Calculated properties

InGa4P4Sb (Imm2), +2% biaxial strain in the (001) plane / HSE / a-axis lattice constant: 4.069 Å / lattice constant b: 20.62 Å / lattice parameter c: 5.548 Å / density: 4.560 g cm⁻³ / average nearest-neighbor distance: 2.429 Å / smallest first-neighbour distance of antimony: 2.649 Å
hcp Cu, (0001)-plane biaxial strain: +4.5% / r²SCAN / a-axis lattice constant: 2.648 Å / lattice parameter c: 4.003 Å / density: 8.684 g cm⁻³ / average nearest-neighbor distance: 2.518 Å / smallest first-neighbour distance of copper: 2.518 Å / maximum distance from Cu to its first-shell neighbors: 2.648 Å [expt.: unstrained Cu (fcc, Fm-3m): density 8.9 g/cm³ (298 K)]
orthorhombic Ba4Mg4AsP3O2 (#38), (010)-plane biaxial strain: -4.5% / HSE / a-axis lattice constant: 5.874 Å / lattice constant b: 6.185 Å / lattice parameter c: 15.98 Å / density: 4.841 g cm⁻³ / average nearest-neighbor distance: 2.482 Å / smallest first-neighbour distance of oxygen: 2.132 Å
tetragonal Co6PtPd (#123), +3.6% strain applied along the [110] axis / GGA-PBEsol / a-axis lattice constant: 3.667 Å / lattice parameter c: 7.034 Å / density: 11.51 g cm⁻³ / average nearest-neighbor distance: 2.538 Å / smallest first-neighbour distance of platinum: 2.545 Å / maximum distance from Pt to its first-shell neighbors: 2.637 Å
tetragonal TiAu2 (#139) / GGA-PBEsol / a-axis lattice constant: 3.423 Å / lattice parameter c: 8.499 Å / density: 14.74 g cm⁻³ / average nearest-neighbor distance: 2.796 Å / smallest first-neighbour distance of titanium: 2.796 Å / maximum distance from Ti to its first-shell neighbors: 2.850 Å [expt.: a = 3.419, c = 8.514 Å (C11b)]
monoclinic AlIn3Ga4P6Sb2 (#6) / r²SCAN / a-axis lattice constant: 7.096 Å / lattice constant b: 4.097 Å / lattice parameter c: 13.62 Å / density: 4.597 g cm⁻³ / average nearest-neighbor distance: 2.455 Å / β (conventional cell): 100.0 deg
tetragonal K2Sc2As2O (#139) / r²SCAN+rVV10 / a-axis lattice constant: 4.358 Å / lattice parameter c: 16.75 Å / density: 3.487 g cm⁻³ / average nearest-neighbor distance: 2.607 Å
tetragonal ScRhPtSn (#119), (110)-plane biaxial strain: +1.5% / r²SCAN / a-axis lattice constant: 4.235 Å / lattice parameter c: 7.710 Å / density: 11.09 g cm⁻³ / average nearest-neighbor distance: 2.864 Å / smallest first-neighbour distance of scandium: 2.864 Å / maximum distance from Sc to its first-shell neighbors: 3.030 Å
tetragonal Ba2ZrGeO6 (#123) / HSE / a-axis lattice constant: 5.653 Å / lattice parameter c: 4.136 Å / density: 6.715 g cm⁻³ / average nearest-neighbor distance: 2.137 Å
trigonal Al3SbAs2 (#164), P-3m1 atomic arrangement with 33% mixed pairs / r²SCAN / a-axis lattice constant: 3.756 Å / lattice parameter c: 9.789 Å / density: 4.894 g cm⁻³ / average nearest-neighbor distance: 2.650 Å
γ-CuBr / r²SCAN / a-axis lattice constant: 5.656 Å / density: 5.265 g cm⁻³ / average nearest-neighbor distance: 2.449 Å [expt.: a = 5.69 Å (γ, 298 K), density 5.132 g/cm³ (γ, 289 K, pycnometry)]
O'3-NaNiO2 (C2/m), -1.5% biaxial strain in the (001) plane / r²SCAN / a-axis lattice constant: 5.245 Å / lattice constant b: 2.786 Å / lattice parameter c: 5.567 Å / density: 4.944 g cm⁻³ / average nearest-neighbor distance: 1.991 Å / smallest first-neighbour distance of sodium: 2.294 Å [expt.: NaNiO2 (C2/m): a = 5.321, b = 2.844, c = 5.582 Å (powder diffraction, on the paper's own axes); unstrained NaNiO2 (monoclinic low-temperature form, C2/m): density 4.72 g/cm³]
rhombohedral KHgN3O6 (#146) / HSE / a-axis lattice constant: 7.770 Å / lattice parameter c: 9.439 Å / density: 3.812 g cm⁻³ / average nearest-neighbor distance: 1.511 Å
Co3Ni (I4/mmm) / r²SCAN / a-axis lattice constant: 3.507 Å / lattice parameter c: 13.88 Å / density: 9.163 g cm⁻³ / average nearest-neighbor distance: 2.463 Å / smallest first-neighbour distance of nickel: 2.460 Å / maximum distance from Ni to its first-shell neighbors: 2.480 Å
rhombohedral FeBiO (#166) / r²SCAN / a-axis lattice constant: 3.386 Å / lattice parameter c: 32.51 Å / density: 8.671 g cm⁻³ / average nearest-neighbor distance: 2.409 Å
orthorhombic Cs2Te3 (#36), -2% strain applied along the [100] axis / r²SCAN / a-axis lattice constant: 8.535 Å / lattice constant b: 12.45 Å / lattice parameter c: 8.787 Å / density: 4.616 g cm⁻³ / average nearest-neighbor distance: 3.223 Å / smallest first-neighbour distance of cesium: 3.848 Å
trigonal Ti2C (#164) / r²SCAN / a-axis lattice constant: 3.059 Å / lattice parameter c: 4.915 Å / density: 4.491 g cm⁻³ / average nearest-neighbor distance: 2.113 Å
chalcopyrite ZnSiAs2 (I-42d) / HSE / a-axis lattice constant: 5.624 Å / lattice parameter c: 10.92 Å / density: 4.679 g cm⁻³ / average nearest-neighbor distance: 2.387 Å / smallest first-neighbour distance of zinc: 2.464 Å / maximum distance from Zn to its first-shell neighbors: 2.464 Å [expt.: a = 5.59 Å (chalcopyrite), density 4.7 g/cm³ (chalcopyrite)]
orthorhombic Fr9Bi2Sb (#71), (010)-plane biaxial strain: -0.75% / HSE / a-axis lattice constant: 6.713 Å / lattice constant b: 9.697 Å / lattice parameter c: 20.16 Å / density: 6.446 g cm⁻³ / average nearest-neighbor distance: 4.106 Å / smallest first-neighbour distance of francium: 4.076 Å
tetragonal Li2MoTe4 (#121), under 2 GPa / r²SCAN+rVV10 / a-axis lattice constant: 6.245 Å / lattice parameter c: 10.50 Å / density: 5.030 g cm⁻³ / average nearest-neighbor distance: 2.578 Å / smallest first-neighbour distance of molybdenum: 2.534 Å / maximum distance from Mo to its first-shell neighbors: 2.534 Å
monoclinic HfNbCoSi2 (#12), (010)-plane biaxial strain: -1.5% / r²SCAN / a-axis lattice constant: 9.479 Å / lattice constant b: 3.872 Å / lattice parameter c: 9.052 Å / density: 8.869 g cm⁻³ / average nearest-neighbor distance: 2.393 Å / smallest first-neighbour distance of silicon: 2.220 Å
La3C2 (R-3m), at 5 GPa / r²SCAN / a-axis lattice constant: 3.716 Å / lattice parameter c: 29.25 Å / density: 6.277 g cm⁻³ / average nearest-neighbor distance: 2.541 Å / mean first-shell distance at the La site: 2.625 Å
La2Mn2O5 (Pbam) / r²SCAN / a-axis lattice constant: 5.422 Å / lattice constant b: 10.76 Å / lattice parameter c: 3.963 Å / density: 6.716 g cm⁻³ / average nearest-neighbor distance: 2.083 Å / smallest first-neighbour distance of oxygen: 1.961 Å
tetragonal Cu3CS4 (#121) / r²SCAN / a-axis lattice constant: 5.026 Å / lattice parameter c: 9.714 Å / density: 4.478 g cm⁻³ / average nearest-neighbor distance: 2.013 Å / smallest first-neighbour distance of sulfur: 1.860 Å / maximum distance from S to its first-shell neighbors: 1.860 Å